| compound | symmetry | case | experiment | method | result |
|---|---|---|---|---|---|
| Ni3In2S2 | R-3m | - | - | r2SCAN | bulk modulus B_0 86 GPa |
| Lu2CdSe4 | Fd-3m | neutral Cd vacancy | - | r2SCAN+rVV10 | ΔM_tot per vacancy 0.00 Bohr magnetons |
| Fe5Ga2Si | C2/m | (10-2) surface | - | r2SCAN | vacuum work function 4.45 eV |
| YRbCs2Cl6 | Fm-3m, #225 | (110) slab | - | r2SCAN | ionization energy 6.89 eV |
| V5Si3N | P63/mcm, #193 | - | - | r2SCAN | ΔE_f -0.78 eV/atom |
| BaZnVF7 | P21/c | - | - | r2SCAN+rVV10 | ΔE_f -3.42 eV/atom |
| ordered TaTe0.5S1.5 | P3m1, #156 | - | - | r2SCAN | density 7.24 g cm⁻³; ΔE vs. competing phases 72 meV atom⁻¹; cohesive energy (E_coh) 5.48 eV/atom; Fermi-level density of states 0.50 per eV per atom |
| zinc-blende magnesium sulphide | - | - | - | EOM-CCSD | mean F-center absorption energy (EOM-CCSD) 3.24 eV; EOM-CCSD energy of the lowest component of the F-centre absorption band 3.24 eV; F-band splitting from EOM-CCSD 0.00 eV |
| Fe4CaO6 | Cmcm, #63 | - | - | r2SCAN | density 5.21 g cm⁻³; ΔE vs. competing phases 37 meV atom⁻¹; cohesive energy (E_coh) 5.30 eV/atom |
| palladium phosphide sulfide | Pbcn, #60 | - | band gap = 1.45 eV, optical gap = 1.38 eV (single crystal, 298 K, optical transmission), density = 5.23 g/cm³ (single crystal, from lattice constants, X-ray diffraction) | HSE06+D3 | computed minimum direct energy gap 1.97 eV; computed SOC-corrected band gap 1.75 eV; density 5.44 g cm⁻³; ΔE vs. competing phases -67 meV atom⁻¹ |
| Ni3Si | Pm-3m | - | formation enthalpy = -149 kJ/mol (298 K) | r2SCAN | ΔE_f -0.44 eV/atom |
| Hf2Sr3O7 | Ccce, #68 | - | - | r2SCAN+rVV10 | elongation of the Wulff polyhedron 1; flatness of the Wulff construction 1.268; area fraction of the dominant facet family in the Wulff shape 39 %; average surface energy of the equilibrium crystal shape 1.19 J/m^2; formation energy of a 5-nanometer particle -3.441 eV/atom; equilibrium morphology sphericity 0.87 |